Calculated properties

We ran HSE06, with r2SCAN's spin-orbit correction on SnAlGaCdP$_{4}$ (space group I$\bar{4}$) (light: lamp, lifetime: 1, gap: HSE06, bands: semilocal) and found that its computed energy gap of the cell's light-absorbing material is 1.81 eV.
We ran PBEsol+DMFT at 600 K, paramagnetic on Al$_{3}$MnN$_{4}$ (space group Cm) (double counting: following, kelvin: 600) and found that its DMFT gap in the paramagnetic phase is 0.0 eV, its DMFT long-time local moment along one axis in the paramagnetic state, maximum over sites is 3.80 μB and its highest DMFT-calculated instantaneous local moment along the quantization axis is 3.94 μB.
We ran r2SCAN+U on Ti$_{3}$Fe$_{4}$O$_{12}$ (space group P1) and found that its formation energy per atom is -2.28 eV per atom.
When Co$_{3}$FeY$_{2}$Lu$_{2}$C$_{4}$ (space group P$\bar{4}$m2) is calculated with r2SCAN, the incompressibility is 134 GPa.
When Al$_{3}$O$_{5}$H (space group C2/c) is calculated with r2SCAN, the formation energy per atom is -2.91 eV per atom.
We ran r2SCAN+rVV10 on ZrMo2O7 (space group C2/c) (remark: the magnetic order is undecided) and found that its magnetic moment is 0.00 Bohr magnetons per atom.
We ran r2SCAN on GaGe$_{2}$ (space group P$\bar{3}$m1) and found that its magnetic moment is 0.00 Bohr magnetons per atom.
When Tc$_{3}$AlCu$_{3}$YO$_{12}$ (space group R$\bar{3}$) is calculated with r2SCAN+U, by a search for non-collinear orders, the net magnetic moment (non-collinear calculation) is 2.48 μB per formula unit.
We ran HSE06 on Si3B22C4 (space group P1) and found that its computed direct band gap is 3.30 eV.
We ran PBEsol on B20 MnSi (space group P213) and found that its incompressibility is 215 GPa. As measured, it has a bulk modulus of 164 GPa.
When IrO$_{3}$ (space group R$\bar{3}$c) is calculated with r2SCAN+rVV10, the formation energy per atom is -0.65 eV per atom.
When AlPd$_{2}$Mn$_{2}$ (space group I4/mmm) is calculated with r2SCAN, the shear modulus G is 51 GPa and the tensile modulus is 134 GPa.
We ran r2SCAN on SnFe$_{4}$TaTiGe (space group P4/mmm) and found that its shear modulus G is 92 GPa and its tensile modulus is 230 GPa.
When AlTiAs$_{2}$ (space group P3m1) is calculated with r2SCAN+rVV10, the density is 4.57 g/cm^3, the energy relative to competing phases is 323 meV/atom, the cohesion energy is 4.22 eV per atom and the DOS(E$_{F}$) is 0.24 per eV per atom.
We ran r2SCAN+U on VBrF$_{2}$ (space group I4$_{1}$/amd) and found that its incompressibility is 54 GPa.
We ran r2SCAN on the (011) surface of Be$_{2}$FeB$_{2}$ (space group Pnnm) and found that its specific surface energy is 0.53 J/m2.
When Ruddlesden–Popper Ti$_{2}$Sr$_{3}$O$_{7}$ (space group I4/mmm) is calculated with the RPA on formation and cohesion (on r2SCAN's orbitals), the cohesive energy E$_{coh}$ from ACFDT-RPA is 5.94 eV per atom.
When TaRu$_{2}$CrBa$_{2}$NaKO$_{12}$ (space group Cmme) is calculated with r2SCAN (remark: the magnetic order is undecided), the largest local moment is 2.10 μB, the saturation magnetic polarisation J$_{s}$ is 0.14 T and the energetic preference for ferromagnetism over the lowest-lying alternative ordering is -258 meV per magnetic atom.
We ran r2SCAN+rVV10 on the (001) surface of Zn11Sn3Ge4Sb2Te10 (space group I-4m2) and found that its specific surface energy is 0.56 J/m2.
When BiTl$_{9}$Te$_{6}$ (space group I4/m) is calculated with the RPA on the volume (on r2SCAN's orbitals), the V$_{0}$ (RPA) is 32.40 Å³/atom.
We ran r2SCAN on Ir2SnGe (space group Pmmn) and found that its formation energy per atom is -0.31 eV per atom.
We ran r2SCAN on HfNa$_{2}$GeO$_{5}$ (space group P2$_{1}$/c) (without spin polarization) and found that its computed band gap is 3.80 eV.
When VSi$_{19}$CN$_{29}$H$_{10}$ (space group P1) is calculated with r2SCAN, the energy relative to competing phases is 76 meV/atom.
When Al$_{3}$CO$_{2}$ (space group P3) is calculated with r2SCAN+rVV10 (remark: the magnetic order is undecided), the largest local moment is 0.06 μB, the saturation magnetic polarisation J$_{s}$ is 0.02 T and the modulus of the electron spin polarization P(E$_{F}$) is 12 %.
We ran derived from the RPA on the volume (on r2SCAN's orbitals) on Pd3AgH4 (space group Fm-3m) and found that its mass density ρ within the random phase approximation (RPA) is 9.28 g/cm^3.
When Mo$_{7}$S$_{8}$ (space group P$\bar{1}$) is calculated with r2SCAN, the incompressibility is 78 GPa.
We ran r2SCAN on GaCuO (space group P$\bar{3}$) and found that its atomic volume is 11.0 Å³/atom.
When Ag2SeO3 (space group P21/c) is calculated with r2SCAN+rVV10, the density is 6.75 g/cm^3, the energy relative to competing phases is -76 meV/atom and the cohesion energy is 3.52 eV per atom. In the lab, it shows a density of 5.93 g/cm³ (298 K).
When CrGe$_{4}$ (space group C2) is calculated with r2SCAN, the atomic volume is 18.4 Å³/atom.
We ran r2SCAN on orthorhombic Ti$_{2}$La$_{2}$O$_{7}$ (space group Cmc2$_{1}$) and found that its formation energy per atom is -3.63 eV per atom.
When K5Ag6TbCu2F32 (space group P2) is calculated with G0W0 from r2SCAN (remark: 4f levels left out), the G0W0-corrected r2SCAN minimum direct band gap is 5.66 eV and the r2SCAN-based G0W0 direct–fundamental gap difference is 0.02 eV.
We ran r2SCAN on Al$_{3}$Fe$_{2}$Si (space group Fd$\bar{3}$m) and found that its formation energy per atom is -0.26 eV per atom.